DFT results

crystal	space group	system	functional	result	experiment
ordered SrSe0.25Te0.75	Cmmm, orthorhombic	lattice fixed to that of Ca4SeTe3	DFT-r2SCAN	calculated minimum direct energy gap 1.706 eV	-
Li2Ga2Se3Te	C2, monoclinic	(010) plane strained biaxially by -1%	DFT-HSE06	calculated minimum direct energy gap 2.962 eV	-
Ca2TaNO3	Cmcm, orthorhombic	lattice fixed to that of Sr2TaNO3	GW (G0W0@r2SCAN)	calculated minimum direct energy gap 2.051 eV	-
K2LiTlI4	P2/m, monoclinic	-	DFT-HSE06	calculated minimum direct energy gap 4.177 eV	-
Hf3N4	C2/m, monoclinic	(001) plane strained biaxially by -1.5%	rSCAN	calculated minimum direct energy gap 1.294 eV	unstrained Hf3N4 (I-43d): band gap = 2.05 eV (soft X-ray absorption and emission spectroscopy)
ScIn3AlN5	R3m, rhombohedral	+3% [1-100] uniaxial strain	DFT-HSE06	calculated minimum direct energy gap 1.376 eV; strain energy per atom 6.776 meV per atom; σ_uniaxial (tensile > 0) 5.164 GPa	-
LiBaAs	P63/mmc, hexagonal	-	DFT-HSE06	calculated minimum direct energy gap 1.570 eV	-
N2H8AtCl	F-43m	at 3 GPa	DD-RSH-CAM	calculated minimum direct energy gap 6.367 eV	-